Computed values

Compound  Symmetry  Case  Theory  Remark  E_vac − E_CBM [eV]  observed
(110) γ-cuprous iodide surface  F4̄3m  film 6.3 angstroms in thickness  DFT (PBEsol)  -  4.01  CuI (F-43m): electron affinity = 3 eV
(110) antifluorite dilithium sulfide surface  Fm3̄m  film 8.1 angstroms in thickness  DFT (PBE)  -  1.80  -
rock-salt BaO  Fm-3m  (001) surface, 11.2 Å film  DFT (PBEsol)  -  1.01  BaO (Fm-3m): electron affinity = 1.3 eV
(112̄0) calcium hydride chloride surface  P6₃/mmc  film 7.7 angstroms in thickness  DFT (PBE)  -  1.72  -
Hf₂S₆Zr  C2/m  free-standing 2D crystal, thickness 1 layer  DFT (PBE)  -  5.28  -
Ga₂SSe  P3m1  free-standing 2D crystal, 3-layer-thick film  PBE+D3  doubtful  4.07  -
S₂Se₂SnZr  P2/m  free-standing 2D crystal, thickness 1 layer  r2SCAN+rVV10+SOC  -  6.29  -
(010) CGe₂Si₂Sn surface  Cm  film 7.4 angstroms in thickness  DFT (PBE)  -  4.28  -
(112̄0) Cd₂SSe surface  P3m1  film 8.4 angstroms in thickness  MS2  -  4.12  -
MoSe₄W  C2/m  free-standing 2D crystal, thickness 1 layer  HSE06@PBE  -  3.28  -
Sc3InN4  C2/m  (010) surface, 8.0 Å film  DFT (PBEsol)  -  3.41  -
InSb₃Se₃Te₃  -  neutral Te(Se) center (site 2 of 3) in a sheet, 20-atom simulation cell  DFT (PBEsol)  -  4.74  -
LiSbSe2  Cm  (010) surface, 11.4 Å film  DFT (PBE)  -  4.31  -
(112̄0) alpha-calcium digermanide surface  -  film 8.0 angstroms in thickness  PBE+D3(BJ)  -  3.76  -
(100) As₂Ga₃P surface  I4̄m2  film 10.0 angstroms in thickness  r2SCAN+rVV10  -  4.23  -
(100) Al₃PSb₂ surface  Imm2  film 10.5 angstroms in thickness  PBEsol+D3  -  4.54  -
rhombohedral LaAlO3  R-3c  (11-20) surface, 5.4 Å film  PBE+D3  -  1.93  -
(010) MgMnS₂ surface  Cm  film 7.3 angstroms in thickness  SCAN  not the ground state  4.02  -
(112̄0) HgN₂Sn surface  R3m  film 7.1 angstroms in thickness  DFT (PBEsol)  -  4.89  -
Bi₄Sb₂Te₉  -  free-standing 2D crystal  vdW-DF-C09  -  4.37  -
SnCdSSe  R3m  sheet, 2 layers  DFT-LDA  doubtful  4.64  -
alumotantite (aluminum orthotantalate)  -  (010) surface, film 11.3 angstroms in thickness  DFT (PBE)  -  3.63  -
AlBAs2  R3m  (11-20) surface, 16.7 Å film  DFT-LDA  -  4.65  -
HgZnS2  P3m1  (11-20) surface, 3.9 Å film  AM05  -  3.42  -
Br₂GeLa₂  R3̄m  free-standing 2D crystal, 2-layer-thick film  r2SCAN+rVV10  -  4.27  -
(101̄0) AsKSn surface  P6₃mc  film 7.1 angstroms in thickness  DFT-LDA  -  2.98  -
(112̄0) Ca₂ClSb surface  P3m1  film 4.6 angstroms in thickness  HSE06@PBE  -  2.45  -
(112̄0) AlAsGa₂P₂ surface  P3m1  film 4.0 angstroms in thickness  HSE06@PBE  -  3.39  -
Bi3SbS6  -  sheet  BLYP  doubtful  4.11  -
(112̄0) AlGa₂In₂P₅ surface  R3m  film 4.0 angstroms in thickness  DFT (PBEsol)  -  3.78  -
(001) B1 magnesium monoxide surface  -  film 10.4 angstroms in thickness  r2SCAN meta-GGA  -  1.15  MgO (Fm-3m): electron affinity = 1 eV
(110) zinc-blende cadmium(II) sulfide surface  -  film 6.2 angstroms in thickness  HSE06@PBE  -  3.83  CdS (P63mc): electron affinity = 4.8 eV (single crystal, photoemission)